Compound  Symmetry  Functional  Result  experimental value
ScMnPt2  I4/mmm  r2SCAN meta-GGA  crystal density 12.62 g/cm^3; mean nearest-neighbour distance 2.787 Å; lattice parameter a 4.182 Å; cell parameter along the c axis 7.372 Å; mean Sc-site bond distance (CN = 12) 2.844 Å  -
Sc2HfAlC  P4/mmm  r2SCAN meta-GGA  crystal density 5.710 g/cm^3; mean nearest-neighbour distance 2.420 Å; lattice parameter a 4.466 Å; cell parameter along the c axis 4.482 Å; mean Hf-site bond distance (CN = 2) 2.241 Å  -
LaCoIn5  P4/mmm  r2SCAN meta-GGA  crystal density 7.816 g/cm^3; mean nearest-neighbour distance 2.880 Å; lattice parameter a 4.635 Å; cell parameter along the c axis 7.634 Å; mean La-site bond distance (CN = 12) 3.312 Å  a = 4.639, c = 7.615 Å
HgLuYO₂  I4mm, no. 107  r2SCAN meta-GGA  crystal density 9.209 g/cm^3; mean nearest-neighbour distance 2.432 Å; lattice parameter a 3.920 Å; cell parameter along the c axis 11.65 Å; mean Hg-site bond distance (CN = 22) 3.564 Å  -
GaB₂NSb₂  P3m1, no. 156  r2SCAN meta-GGA  crystal density 5.921 g/cm^3; mean nearest-neighbour distance 1.992 Å; lattice parameter a 3.579 Å; cell parameter along the c axis 8.821 Å; mean first-shell distance ⟨R⟩ for the Sb site 2.245 Å  -
TaSiP  P4/nmm, no. 129  r2SCAN meta-GGA  crystal density 8.808 g/cm^3; mean nearest-neighbour distance 2.551 Å; lattice parameter a 3.425 Å; cell parameter along the c axis 7.714 Å; mean P-site bond distance (CN = 9) 2.759 Å  -
AsP₃O₄F₄  P1, no. 1  rVV10  crystal density 2.660 g/cm^3; mean nearest-neighbour distance 1.666 Å; lattice parameter a 5.306 Å; lattice parameter b 6.335 Å; cell parameter along the c axis 6.650 Å; average distance from As to its 3 nearest neighbors 1.828 Å  -
Mn₃Ca₂As₂O₂  I-4m2, no. 119  r2SCAN meta-GGA  crystal density 4.883 g/cm^3; mean nearest-neighbour distance 2.355 Å; lattice parameter a 4.017 Å; cell parameter along the c axis 17.99 Å; mean Ca-site bond distance (CN = 4) 2.528 Å  -
Rb2InGaS4  P2/m  r2SCAN meta-GGA  crystal density 4.188 g/cm^3; mean nearest-neighbour distance 2.733 Å; lattice parameter a 6.608 Å; lattice parameter b 3.828 Å; cell parameter along the c axis 7.892 Å; β (conventional cell) 106.1 deg  -
WMoRu2  P4/mmm  r2SCAN meta-GGA  crystal density 13.66 g/cm^3; mean nearest-neighbour distance 2.734 Å; lattice parameter a 2.772 Å; cell parameter along the c axis 7.624 Å; mean Ru-site bond distance (CN = 12) 2.747 Å  -
ordered ZrSi₀.₂₅Ge₀.₇₅Te₀.₅Se₀.₅  Fmm2, no. 42  r2SCAN meta-GGA  crystal density 6.650 g/cm^3; mean nearest-neighbour distance 2.762 Å; lattice parameter a 7.392 Å; lattice parameter b 7.393 Å; cell parameter along the c axis 18.72 Å; average distance from Si to its 8 nearest neighbors 2.725 Å  -
PbCs₂Cl₄Br₂  I4/mmm, no. 139  HSE06 hybrid DFT  crystal density 3.958 g/cm^3; mean nearest-neighbour distance 2.863 Å; lattice parameter a 7.819 Å; cell parameter along the c axis 10.63 Å; mean Pb-site bond distance (CN = 6) 2.589 Å  -